Task: estimate the DFT (PBEsol) result for the ordered In0.75Al0.25As (010) surface [#8] (10.5 Å film).
Answer: ionization potential 5.0 eV

Task: estimate the DFT (PBEsol) result for the ordered GaAs0.4Sb0.6 (11-20) surface [#160] (4.2 Å film).
Answer: ionization potential 5.0 eV

Task: estimate the DFT (PBEsol) result for the (100) surface of GaAlN2 [Pmn21] (9.4 Å film).
Answer: ionization potential 5.9 eV

Task: estimate the PBE+D3(BJ) result for the (11-20) surface of MgZnO2 [R-3m] (7.6 Å film).
Answer: ionization potential 4.5 eV

Q: What does hybrid DFT (HSE06) give for the In5NP3As (010) surface [#44] (4.1 Å film)?
A: The ionization potential is 5.4 eV.

Task: estimate the HSE06@PBE result for a sheet of α-PtO2 [P-3m1] (4 layers).
Answer: ionization potential 8.0 eV

Q: What does DFT (PBEsol) give for the ordered Ga0.8Al0.2P (11-20) surface [#160] (5.8 Å film)?
A: The ionization potential is 5.5 eV.

Q: What does DFT (PBE) give for a (010) film of InGaAlAs3 (about 10 Å thick ({100} on the underlying tetragonal axes), with P for the outermost As)?
A: The ionization potential is 5.1 eV.

Task: estimate the PBE+D3(BJ) result for the BAl2P2As (100) surface [#44] (9.2 Å film).
Answer: ionization potential 5.5 eV

Task: estimate the DFT (LDA) result for the ordered Cd0.25Zn0.75O (11-20) surface [#156] (5.0 Å film).
Answer: ionization potential 6.3 eV

Experimentally, TiO2 (P42/mnm) has an ionisation energy of 7.36 eV (single crystal, (001) face, photoelectron spectroscopy).
Q: What does PBE+U give for the (001) surface of TiO2(B) [C2/m] (12.5 Å film)?
A: The ionization potential is 6.8 eV.

Task: estimate the SCAN result for the tetragonal scheelite BiVO4 (001) surface [#88] (5.8 Å film).
Answer: ionization potential 7.6 eV

Task: estimate the PBEsol+D3 result for a two-dimensional crystal of Bi3SbTe6 [#8] (2 layers).
Answer: ionization potential 5.0 eV

Task: estimate the AM05 result for the ordered PbS0.8Se0.2 (100) surface [#71] (4.3 Å film).
Answer: ionization potential 4.7 eV

Q: What does PBE0@PBE give for the K2S3 (100) surface [#36] (14.7 Å film)?
A: The ionization potential is 5.8 eV.

Task: estimate the PBEsol+D3(BJ) result for a two-dimensional crystal of BiSbSeTe2 [#160] (2 layers) (remark: doubtful).
Answer: ionization potential 5.4 eV

Experimentally, SnS2 (P-3m1) has an ionisation energy of 6.44 eV (single crystal, 300 K, slight surface contamination, possible band bending, XPS).
Q: What does rev-vdW-DF2 give for a two-dimensional crystal of 2H-SnS2 (1 layer)?
A: The ionization potential is 6.9 eV.

Task: estimate the revPBE result for the HfO2 (100) surface [#137] (5.4 Å film).
Answer: ionization potential 4.9 eV

Q: What does HSE06@PBE give for the TaNbO5 (010) surface [#11] (5.7 Å film)?
A: The ionization potential is 7.3 eV.

When MgO (Fm-3m) is measured, the ionisation energy is 6.7 eV (MIES).
Task: estimate the DFT (PBE) result for the MgO (001) surface [#225] (17.0 Å film).
Answer: ionization potential 5.2 eV

Q: What does vdW-DF-cx give for a two-dimensional crystal of WSSe [#160] (2 layers) (remark: doubtful)?
A: The ionization potential is 4.4 eV.

Measurements on ZnS (phase not stated) find an ionisation energy of 7.5 eV.
Task: estimate the DFT (LDA) result for the (11-20) surface of 15R-ZnS [R3m] (7.7 Å film).
Answer: ionization potential 6.2 eV

Q: What does DFT (LDA) give for the chalcopyrite AgInSe2 (110) surface [#122] (4.4 Å film)?
A: The ionization potential is 5.9 eV.

Task: estimate the DFT (PBE) result for the BC2N (110) surface [#17] (5.1 Å film).
Answer: ionization potential 5.6 eV